DFT results

MgCdS2 (R-3m), -2.4% uniaxial strain along [11-20] by DFT (PBE) (remark: without LO-TO splitting) -> highest zone-center phonon 277 cm-1
cubic AgCaLaTeO6 (F-43m) by DFT (PBE) (remark: without LO-TO splitting) -> highest zone-center phonon 653 cm-1
Ti7Ru3Al4 (P4mm) by MACE-MPA-0 (machine-learned potential) (remark: without LO-TO splitting) -> highest zone-center phonon 319 cm-1
fluorite-type NiSi2 by optB88-vdW (remark: without LO-TO splitting) -> highest zone-center phonon 303 cm-1
tetragonal PtIr3Si4 (P4mm) by PET-OMat-S (machine-learned potential) (remark: without LO-TO splitting) -> highest zone-center phonon 390 cm-1
orthorhombic Re2Ag (Cmmm) by DFT (PBE) (remark: without LO-TO splitting) -> highest zone-center phonon 201 cm-1
orthorhombic NiAg2 (Immm) by EAM (force field) (remark: without LO-TO splitting) -> highest zone-center phonon 187 cm-1
A15-type V3Ge by PET-OMAD-S (machine-learned potential) (remark: without LO-TO splitting) -> highest zone-center phonon 266 cm-1
trigonal MgCdPI (P3m1), (0001) plane strained biaxially by -0.5% by DFT (LDA) (remark: without LO-TO splitting) -> highest zone-center phonon 400 cm-1
CaZrO2S (P4/mmm) by MACE-MPA-0 (machine-learned potential) (remark: without LO-TO splitting) -> highest zone-center phonon 471 cm-1
tetragonal MoWS6 (P4mm) by PET-OMAD-S (machine-learned potential) (remark: doubtful: it relaxed to a cell whose proportions differ from the given one's by over 8%; without LO-TO splitting) -> highest zone-center phonon 529 cm-1
monoclinic In2GeSiO7 (Cm) by SevenNet-l3i5 (machine-learned potential) (remark: without LO-TO splitting) -> highest zone-center phonon 1031 cm-1
trigonal TiPtS4 (P-3m1) by optB88-vdW (remark: without LO-TO splitting) -> highest zone-center phonon 348 cm-1
trigonal CuAsPCl (P3m1), cell parameters taken from CuSbPCl by MACE-MPA-0+D3(BJ) (machine-learned potential) (remark: without LO-TO splitting) -> highest zone-center phonon 236 cm-1
orthorhombic CaF2 (Pnnm) by r2SCAN+D4 (remark: without LO-TO splitting) -> highest zone-center phonon 439 cm-1 [lab value: CaF2 (fluorite, Fm-3m): highest zone-centre phonon = 320 cm⁻¹ (Raman spectroscopy)]
trigonal WMoN2 (P-3m1) by optB88-vdW (remark: without LO-TO splitting) -> highest zone-center phonon 594 cm-1
WSSe, atomically thin sheet, +1.2% in-plane biaxial strain by DFT (PBE) (remark: without LO-TO splitting) -> highest zone-center phonon 406 cm-1
NbCrN2 (P4/mmm) by MACE-MPA-0 (machine-learned potential) (remark: without LO-TO splitting) -> highest zone-center phonon 445 cm-1
wurtzite ZnSe, (10-10)-plane biaxial strain: +2.4%, cell clamped out of plane by Stillinger-Weber (force field) (remark: without LO-TO splitting) -> highest zone-center phonon 324 cm-1 [lab value: unstrained ZnSe (zinc blende, F-43m): highest zone-centre phonon = 205 cm⁻¹ (powder, 300 K, Raman scattering)]
zinc-blende InSb (F-43m) by PET-OMat-S+D3(BJ) (machine-learned potential) (remark: without LO-TO splitting) -> highest zone-center phonon 168 cm-1 [lab value: highest zone-centre phonon = 180 cm⁻¹ (zinc blende, Raman spectroscopy)]
cubic BaZrO3 (Pm-3m) by SevenNet-l3i5 (machine-learned potential) (remark: without LO-TO splitting) -> highest zone-center phonon 472 cm-1 [lab value: highest zone-centre phonon = 520 cm⁻¹ (cubic perovskite, ceramic, IR spectroscopy)]
wurtzite MgTe, (0001) plane strained biaxially by +1.5% by optB88-vdW (remark: without LO-TO splitting) -> highest zone-center phonon 256 cm-1
Mg3Cu4O7 (R3m) by MACE-MPA-0 (machine-learned potential) (remark: without LO-TO splitting) -> highest zone-center phonon 553 cm-1
hexagonal VAl (P-6m2), (0001) plane strained biaxially by +3% by PET-OMat-S (machine-learned potential) (remark: without LO-TO splitting) -> highest zone-center phonon 369 cm-1